Simulation summary

We ran HSE12+SOC on ordered ZrNbAl0.75Ga0.25 (Amm2, No. 38) and found that its calculated band gap E_g is 0.00 eV.
We ran HSE06 on NiSiO3 (nickel metasilicate) (R-3, No. 148) (under uniaxial strain of -2.25% in the [0001] direction, other dimensions fixed) and found that its calculated band gap E_g is 5.16 eV.
Experimentally, ZnSiAs2 (I-42d) has a band gap of 1.74 eV (experimental pseudodirect gap quoted from Landolt-Börnstein). When ZnSiAs2 (Pna21) is calculated with HSE06, the calculated band gap E_g is 1.69 eV.
When ordered Ba0.25Ca0.75HN (I4mm, No. 107) is calculated with PBEsol+D3, the calculated band gap E_g is 1.68 eV.
Experiment gives InP (phase not stated) a band gap of 1.42 eV (0 K value of Varshni fit). When rock salt indium phosphide (Fm-3m, No. 225) is calculated with SCAN, the calculated band gap E_g is 0.00 eV.
We ran QSGW on TlAsF6 (thallium hexafluoroarsenate) (R-3, No. 148) (+3% isotropic strain within the (11-20) plane) and found that its calculated band gap E_g is 9.82 eV.
Experimentally, Ag3PS4 (Pmn21) has a band gap of 2.43 eV (powder, diffuse reflectance). We ran HSE06 on Ag3PS4 (silver thiophosphate) (I-42m, No. 121) and found that its calculated band gap E_g is 2.15 eV.
When Nb2W3Mo4 (P-3m1, No. 164) (-0.5% isotropic strain within the (0001) plane) is calculated with HLE17, the calculated band gap E_g is 0.00 eV.
When CaSc2ZrO6 (R3, No. 146) is calculated with r²SCAN, the calculated band gap E_g is 4.91 eV.
When MgZn2S2Se (I-4m2, No. 119) (shear strain of +2.25% between the [110] and [001] directions) is calculated with HSE06, the calculated band gap E_g is 3.13 eV.
When NaAlP2Se3S3 (P1, No. 1) is calculated with HSE06+D3, the calculated band gap E_g is 3.22 eV.
We ran r²SCAN on Zr4AgAl3 (Pmmm, No. 47) and found that its calculated band gap E_g is 0.00 eV.
When monoclinic BaCO3 (P21/m) is calculated with mTASK, the calculated band gap E_g is 6.98 eV.
We ran HSE06 on SrRhFeB2 (I-4m2, No. 119) and found that its calculated band gap E_g is 0.00 eV.
We ran HSE06 on Zr8LiPdAg2 (I4/mmm, No. 139) and found that its calculated band gap E_g is 0.00 eV.
We ran HISS+SOC on Pt5Ag (Cmmm) and found that its calculated band gap E_g is 0.00 eV.
We ran PBEsol on AlBN2 (P3m1, No. 156) (P = 5 GPa) and found that its calculated band gap E_g is 4.01 eV.
We ran r²SCAN+SOC on ordered Ca4Sn0.5Ge0.5P (I4/mmm, No. 139) and found that its calculated band gap E_g is 0.00 eV.
Experiment gives MgSnN2 (alloy, Fm-3m) a band gap of 2.3 eV. When MgSnN2 (I-42d) is calculated with DSH, the calculated band gap E_g is 2.45 eV.
When SrCoF6 (R-3m, No. 166) is calculated with MVS, the calculated band gap E_g is 0.55 eV.
When BePbZnCdS4 (I-4, No. 82) is calculated with PBEsol, the calculated band gap E_g is 0.94 eV.
When Cu2PtIn (I4/mmm, No. 139) (lattice fixed to that of Rh2PtIn) is calculated with HSE06, the calculated band gap E_g is 0.00 eV.
When AlMoSiN (P63mc, No. 186) is calculated with HSE06, the calculated band gap E_g is 0.00 eV.
When Ti4C (I41/amd, No. 141) is calculated with LDA, the calculated band gap E_g is 0.00 eV.
When Sc6CuAuIn4 (I4/mmm) (+3% biaxial strain in the (001) plane) is calculated with HSE12s, the calculated band gap E_g is 0.00 eV.
When CsK2I3 (P-3m1, No. 164) is calculated with HSE06, the calculated band gap E_g is 4.80 eV.
We ran r²SCAN on Cs2RbIrH6 (Fm-3m, No. 225) and found that its calculated band gap E_g is 3.19 eV.
When MnZnSn (P4/nmm, No. 129) is calculated with PBEsol+DMFT (remark: not the ground state), the calculated band gap E_g is 0.00 eV.
We ran WC on NbCo2B2 (Fmmm) and found that its calculated band gap E_g is 0.00 eV.
When Cs2HgClBr3 (Immm, No. 71) (-1% isotropic strain within the (100) plane) is calculated with DD-r²SCANH, the calculated band gap E_g is 3.36 eV.
When Hg3Se2Te (Imm2, No. 44) (lattice fixed to that of Cd3Se2Te) is calculated with HSE03, the calculated band gap E_g is 0.00 eV.
When VMoIrAu (Pmmm) is calculated with LDA, the calculated band gap E_g is 0.00 eV.